Calculated properties

CCaN2 (R-3m, #166), Ga substituting for C (GaC), on 1 of 8 sublattice sites
functional: r²SCAN
lattice constant a: 3.691 Å
lattice constant c: 15.24 Å
mean distance from the doped site to its 2 nearest neighbours: 1.715 Å
change in volume per atom: 2.890 %

GeSbScTe4 (R3m, #160)
functional: rev-vdW-DF2
lattice constant a: 4.212 Å
lattice constant c: 41.48 Å
density: 5.860 g/cm³
mean distance to the nearest neighbour: 2.897 Å
mean distance from Sc to its 6 nearest neighbours: 2.947 Å

oP10-B4Fe
functional: GGA-PBE
lattice constant a: 4.533 Å
lattice constant b: 5.292 Å
lattice constant c: 3.005 Å
density: 4.566 g/cm³
mean distance to the nearest neighbour: 1.766 Å
shortest distance between two atoms: 1.707 Å
observed: a = 4.579, b = 5.298, c = 2.999 Å (orthorhombic Pnnm, single crystal X-ray diffraction, on the paper's own axes)

Al3Zr, (100) thin film, with a thickness of about 8 Å
functional: GGA-PBE
lattice constant a: 3.959 Å
lattice constant b: 9.018 Å
mean distance to the nearest neighbour: 2.783 Å
height between the outermost atoms: 6.037 Å